Simulation summary

Crystal & Symmetry & System & Method & Remark & Result & lab value \\
\hline
TaW2S3Se3 & - & 2D sheet & DFT (r2SCAN) & - & work function Φ 5.6 eV & - \\
ScZnGe & #189 & - & vdW-DF-C09 & - & softest optical mode frequency at q = 0 (negative if unstable) 87.87 cm⁻¹ & - \\
In4GaAl2P7 & R3m & -1% uniaxial strain along [0001] & DFT (PBEsol) & - & hole effective mass mh* harmonically averaged over directions 0.223 m_0; strain energy 0.921 meV atom⁻¹; σ (uniaxial, tension positive) -1.241 GPa & - \\
double perovskite Ba2YBiO6 & Fm-3m & at 2.5 GPa & PET-MAD-S 1.6+D3(BJ) (machine-learned potential) & - & mean atomic volume 15 Å^3/atom & Ba2YBiO6 (Fm-3m) at ambient pressure: volume = 15.73 Å³/atom (diffraction) \\
BiLuO3 & #156 & - & DFT (PBE) & - & electron band mass 0.39 m_0 & - \\
PbZrN2 & #156 & at 4.5 GPa & PBE+D3(BJ) & - & calculated minimum direct energy gap 0.680 eV & - \\
VTaSe4 & #187 & ferromagnetic (10-10) planes stacked antiferromagnetically & PBE+D3(BJ) & - & D_calc 7.478 g/cm^3; average nearest-neighbor distance 2.536 Å & - \\
ZnAl2S4 & - & 2D sheet & DFT (PBE) & - & lattice parameter a 3.684 Å; average nearest-neighbor distance 2.281 Å; z_max − z_min of the atomic positions 9.197 Å & - \\
RuPdTi2Ge4 & #6 & - & DFT (PBE) & - & mean atomic volume 17 Å^3/atom & - \\
NaAuCl2 & #123 & - & TPSS & doubtful & mean density of states in a window of roughly ±0.2 eV centred on EF 0.136 states/eV per atom & - \\
osarsite (OsAsS) & #14 & - & DFT (PBEsol) & - & D_calc 10.14 g/cm^3; average nearest-neighbor distance 2.347 Å; lattice parameter a 5.925 Å; b-axis length 5.897 Å; unit-cell parameter c 5.975 Å; cell angle beta (conventional cell) 111.2 degrees & density = 10.07 g/cm³ (arsenopyrite type, 298 K, X-ray density), a = 5.964, b = 5.925 Å (X-ray powder diffractometry, on the paper's own axes) \\
WMoS2Te2 & P-6m2 & - & r2SCAN+rVV10 & - & incompressibility 50 GPa & - \\
Sc2In2Al3N7 & R3m & +1.5% biaxial strain in the (0001) plane & DFT (PBEsol) & - & calculated minimum direct energy gap 1.613 eV & - \\
AlB2N3 & #194 & at 1.5 GPa & PBE+D3(BJ) & - & softest optical mode frequency at q = 0 (negative if unstable) -319.1 cm⁻¹ & - \\
LiGaSiO4 & C2/m & at 8 GPa & DFT (PBEsol) & - & longest O bond length in the first coordination shell 1.681 Å; relative change in volume ΔV/V0 -5.084 % & - \\
AgVO3 & #15 & - & HSE06+D3(BJ)-ATM & - & calculated Eg 3.2 eV & - \\
Zr3Si & #86 & - & DFT (PBEsol) & - & mean density of states in a window of roughly ±0.4 eV centred on EF 0.970 states/eV per atom & - \\
FePb2 & #136 & - & DFT (PBEsol) & - & total magnetic moment per atom 0.3 μB per atom & - \\
WAl & #123 & same cell size and shape as TiAl & DFT (PBE) & - & C44 86.01 GPa & - \\
ordered InP0.5As0.5 & #160 & - & DFT (PBE) & - & lattice parameter a 4.294 Å; unit-cell parameter c 21.05 Å; D_calc 4.973 g/cm^3; average nearest-neighbor distance 2.607 Å & - \\
TiNbN2 & #123 & +1.5% (001) biaxial strain, out-of-plane dimension fixed & DFT (PBEsol) & - & mean density of states in a window of roughly ±0.2 eV centred on EF 0.481 states/eV per atom; average Fermi velocity 7.610 10⁵ m/s; strain energy 10.44 meV atom⁻¹; average in-plane stress (tensile positive) 11.05 GPa & - \\
Sr2LaTaO6 & R-3 & - & SevenNet-l3i5 (machine-learned potential) & - & shear modulus (VRH average) 46.37 GPa; Young's modulus (Voigt–Reuss–Hill average) 122.7 GPa; C11 205.4 GPa; C12 97.38 GPa; C13 68.13 GPa; C33 172.1 GPa & - \\
ScFe3Mn3Sn6 & #183 & (0001) biaxial strain, ε = -0.75% & DFT (PBE) & - & spin polarisation in the vicinity of the Fermi level -24.72 %; maximum site-projected spin moment 2.453 μB; strain energy 1.757 meV atom⁻¹; average in-plane stress (tensile positive) -1.773 GPa & - \\
ordered Cd0.6Hg0.4S0.4Te0.6 & #8 & (001) biaxial strain, ε = -1.5% & PBE+D3(BJ) & - & strain energy 1.495 meV atom⁻¹; average in-plane stress (tensile positive) -0.642 GPa & - \\